{"formula": "rhombohedral K2Mg(CO3)2", "sg": "R-3m", "xc": "RPBE", "bulk modulus [GPa]": 35, "measured": "bulk modulus = 57 GPa (single crystal, synchrotron single-crystal XRD in a diamond-anvil cell)"}
{"formula": "fcc Sr", "xc": "B3LYP", "bulk modulus [GPa]": 10, "measured": "bulk modulus = 11.61 GPa"}
{"formula": "Na2Mg(CO3)2", "sg": "R-3", "xc": "hybrid DFT (HSE06)", "bulk modulus [GPa]": 69, "measured": "bulk modulus = 71.1 GPa (single crystal, synchrotron single-crystal XRD in a diamond-anvil cell to 13.7 GPa)"}
{"formula": "calcite-type CoCO3", "xc": "PBE+D3", "remark": "D3 may have made this false", "bulk modulus [GPa]": 124, "measured": "bulk modulus = 125 GPa"}
{"formula": "chlorargyrite (AgCl)", "xc": "optB86b-vdW", "bulk modulus [GPa]": 51, "measured": "bulk modulus = 44 GPa (adiabatic)"}
{"formula": "Ca3Al2Si3O12", "sg": "Ia-3d", "xc": "HSE06+D3", "bulk modulus [GPa]": 177, "measured": "bulk modulus = 169 GPa (garnet, adiabatic)"}
{"formula": "Th3P4-type La3S4", "xc": "PET-OMat, Reuss's bound at 300 K, on a structure that the potential relaxed and DFT didn't", "bulk modulus [GPa]": 70, "measured": "bulk modulus = 71.3 GPa (experimental value quoted in Table 1)"}
{"formula": "Ca2CuO3", "sg": "Immm", "xc": "vdW-DF-cx, Reuss's bound, as under hydrostatic pressure", "bulk modulus [GPa]": 116}
{"formula": "scheelite-type BaWO4", "sg": "I41/a", "xc": "PBE0", "bulk modulus [GPa]": 60, "measured": "bulk modulus = 57 GPa (scheelite, powder x-ray diffraction under pressure)"}
{"formula": "Ti2AlC MAX phase", "xc": "hybrid DFT (HSE06)", "bulk modulus [GPa]": 152, "measured": "bulk modulus = 144 GPa (MAX phase)"}
{"formula": "rock-salt RbF", "sg": "Fm-3m", "xc": "vdW-DF3-opt2", "bulk modulus [GPa]": 31, "measured": "bulk modulus = 27.7 GPa"}
{"formula": "1T-SnS2", "xc": "vdW-DF-cx", "bulk modulus [GPa]": 33, "measured": "bulk modulus = 27.9 GPa"}
{"formula": "C15 NbCr2", "sg": "Fd-3m", "xc": "vdW-DF2", "bulk modulus [GPa]": 205, "measured": "bulk modulus = 229.4 GPa (experiment quoted from Chu et al. 1995)"}
{"formula": "double hexagonal close-packed La", "xc": "r2SCAN+rVV10", "bulk modulus [GPa]": 23, "measured": "bulk modulus = 24.3 GPa (dhcp)"}
{"formula": "NaCl-type YbAs", "xc": "DFT (LDA)", "bulk modulus [GPa]": 71, "measured": "bulk modulus = 85 GPa (295 K, synchrotron powder X-ray diffraction under pressure)"}
{"formula": "β-K2SO4", "xc": "revPBE", "bulk modulus [GPa]": 16}
{"formula": "ferroselite (FeSe2)", "xc": "BEEF-vdW", "bulk modulus [GPa]": 109, "measured": "bulk modulus = 121.6 GPa (marcasite-type orthorhombic, single crystal, 300 K, single-crystal X-ray microdiffraction in diamond anvil cell)"}
{"formula": "Cr2GaC", "sg": "P63/mmc", "xc": "r2SCAN+D3", "bulk modulus [GPa]": 148, "measured": "bulk modulus = 188 GPa (MAX phase)"}
{"formula": "orthorhombic BaV2O6·H2O", "sg": "P212121", "xc": "revPBE", "remark": "it relaxed far from the starting structure", "bulk modulus [GPa]": 16}
{"formula": "hexagonal CsTi3Bi5", "sg": "P6/mmm", "xc": "r2SCAN+D4", "bulk modulus [GPa]": 29}
{"formula": "hexagonal Bi2Ge3O9", "sg": "P63/m", "xc": "revTPSS", "bulk modulus [GPa]": 44}
{"formula": "chrysoberyl (BeAl2O4)", "xc": "HSEsol", "bulk modulus [GPa]": 245, "measured": "bulk modulus = 240 GPa (chrysoberyl, single crystal, 298 K, adiabatic)"}
{"formula": "C16 Zr2Ni", "sg": "I4/mcm", "xc": "revPBE", "bulk modulus [GPa]": 114, "measured": "bulk modulus = 119 GPa (CuAl2 type (C16), extrapolated to 0 K)"}
{"formula": "catangasite (Ca3Ga3TaSi2O14)", "xc": "rVV10", "bulk modulus [GPa]": 106}